DFT results

Zr3S2Se4 in C2/m by MACE-MPA-0+D3(BJ) (machine-learned potential) -> isotropic shear modulus μ (Hill approximation) 25.48 GPa, modulus of elasticity (Hill average) 62.03 GPa, VRH Poisson's ratio 0.217
ThPd in Pnma, +1.5% biaxial strain in the (001) plane by SevenNet-0 (machine-learned potential) -> volume 24.8 Å^3/atom; vs measured: unstrained ThPd (Pnma): volume = 24.25 Å³/atom (diffraction)
tin hydride SnH₂ in #225 by DFT (PBEsol) -> density of states within about 0.2 eV of the Fermi energy 0.217 states/eV per atom, average electron speed at the Fermi level 10.95 10⁵ m/s
barium tin niobium oxide BaSnNb₂O₆ in #123 by MACE-MPA-0 (machine-learned potential) -> c44 28.44 GPa, VRH Poisson's ratio 0.371, longitudinal acoustic velocity (polycrystalline average) 6.169 km s⁻¹, transverse acoustic velocity vT in polycrystalline form 2.790 km s⁻¹, θD from the mean sound velocity 387.5 K